Simulation summary

CdAu2SiSe4 (space group I-4, tetragonal); PBE+D3(BJ); V/N 25 Å³ per atom
Al2GaInN4 (space group Pm, monoclinic), applied [001]–[010] shear of +1.5%; HSE06@PBE; calculated band-gap energy 2.7 eV
Ti2PtPdSi2 (space group Pmn21), +3% biaxial strain in the (100) plane; r²SCAN; maximum first-shell bond length around silicon 2.780 Å; out-of-plane strain normal to (100) -2.891 %
CdFeSeTe (space group Pmmm), on the lattice of CdFeSTe; GGA-PBEsol; calculated band-gap energy 0.0 eV
CdAl2SnO6 (space group P-6m2); rev-vdW-DF2 (remark: doubtful: it includes the strain energy of another functional's geometry); ΔHf -1.8 eV atom⁻¹
NbTi4N5 (space group C2/m, monoclinic), uniaxial strain ∥ [100]: +2%, transverse dimensions constant; PET-OMAD-S (machine-learned potential); strain energy 4.850 meV per atom; σ_uniaxial (tensile > 0) 7.929 GPa
rhombohedral LaAlO3 (space group R-3c), +1.6% biaxial strain in the (0001) plane, other dimensions held; GGA-PBE; strain energy 7.323 meV per atom; mean in-plane stress σ∥ (positive = tensile) 6.753 GPa
As2PI (space group R-3m, rhombohedral), at 4.5 GPa; GGA-PBE; calculated band-gap energy 0.0 eV
Cr2NaKSe4 (space group C2/m, monoclinic), spins antiparallel between neighbouring (001) planes; vdW-DF-cx; V/N 22 Å³ per atom
LaSi2NbO8 (space group I-4m2, tetragonal), (001) plane strained biaxially by +2.25%; GGA-PBE; out-of-plane strain normal to (001) -1.137 %
cubic perovskite BaMoO3 (space group Pm-3m); GGA-PBEsol; density of states within about 0.2 eV of the Fermi energy 0.373 states/eV per atom
SnZnBr6, 2D slab; PW91 (remark: doubtful); harmonic mean of the directional hole effective masses 0.902 m_e
Zr2SrBaO6 (space group P4/mmm, tetragonal), (001) plane strained biaxially by +1.5%; PET-MAD-S 1.6 (machine-learned potential); V/N 15 Å³ per atom
La3Al3N2O6 (space group Cm); HSE06@PBE; calculated band-gap energy 3.7 eV
V3FeBaO10 (space group P-1, triclinic); PBE+U; V/N 14 Å³ per atom
Nb2W2S3Se5 (space group Pm, monoclinic); GGA-PBE (remark: doubtful); density of states within about 0.4 eV of the Fermi energy 0.469 states/eV per atom
V2Sb3O8 (space group C2/c, monoclinic); PBE+U; V/N 14 Å³ per atom
Mo2WTaS8 (space group Pmm2, orthorhombic), uniaxial strain ∥ [100]: +3.6%, transverse dimensions constant; PBE+D3(BJ); density of states within about 0.4 eV of the Fermi energy 0.215 states/eV per atom; strain energy 14.56 meV per atom; σ_uniaxial (tensile > 0) 7.236 GPa
In2SrAs2 (space group P6_3/mmc, hexagonal), uniaxial strain ∥ [11-20]: -3.6%, transverse dimensions constant; MACE-MPA-0 (machine-learned potential); lowest zone-center optical phonon frequency (negative if imaginary) 30.82 1/cm
theta-Ga2Cu (space group P4/mmm); SevenNet-l3i5 (machine-learned potential); V/N 17 Å³ per atom [experiment: volume = 15.59 Å³/atom (diffraction)]
CaRbF3 (space group Pm-3m, cubic); r²SCAN; crystal density 3.441 g/cm^3; mean nearest-neighbour (NN) spacing 2.409 Å; unit-cell parameter a 4.450 Å; average nearest-neighbor distance at the 6-coordinate Ca site 2.225 Å [experiment: density = 3.429 g/cm³ (cubic perovskite, 298 K, X-ray density), a = 4.452 Å (cubic perovskite, X-ray powder diffraction)]
ordered Bi2S1.5Te1.5, 2D slab; HSE06; calculated band-gap energy 1.6 eV
L12 Pd3Ti; EAM (force field); V/N 16 Å³ per atom [experiment: volume = 13.94 Å³/atom (diffraction)]
Cu4NaSb2 (space group R-3m, rhombohedral); r²SCAN; density of states within about 0.2 eV of the Fermi energy 0.236 states/eV per atom
wurtzite GaN, at 5 GPa; GFN1-xTB (tight binding) (remark: without LO-TO splitting); ω_max(Γ) 494 1/cm [experiment: GaN (P63mc) at ambient pressure: highest zone-centre phonon = 692 cm⁻¹ (300 K, inelastic x-ray scattering)]
ZrHfAl4C5 (space group R3m, rhombohedral), at 1.5 GPa; BLYP; density of states within about 0.4 eV of the Fermi energy 0.150 states/eV per atom
InBC (space group P-6m2); r²SCAN; density of states within about 0.2 eV of the Fermi energy 0.226 states/eV per atom; ⟨vF⟩ 7.675 10⁵ m/s
V2PAsS6 (space group Cm); PBE+D3(BJ); unit-cell parameter a 5.964 Å; lattice parameter b 10.64 Å; unit-cell edge length c 6.453 Å; crystal density 3.445 g/cm^3; mean nearest-neighbour (NN) spacing 2.226 Å; conventional unit cell angle β 109.6 degrees
PbBi2HfO6 (space group R3); LDA; ΔHf -2.1 eV atom⁻¹
MoHfO5 (space group Pm, monoclinic), (001) plane strained biaxially by -3%; GGA-PBE; harmonic mean of the directional hole effective masses 1.976 m_e; strain energy 18.11 meV per atom; mean in-plane stress σ∥ (positive = tensile) -6.881 GPa
ilmenite-type SnMnO3; GGA-PBEsol (remark: doubtful: the gap is so narrow that the bands may be crossed or inverted); calculated direct gap Eg,dir 0.119 eV
Ba3ZrTi2O9 (space group Pmm2), at 4 GPa; r²SCAN; V/N 13 Å³ per atom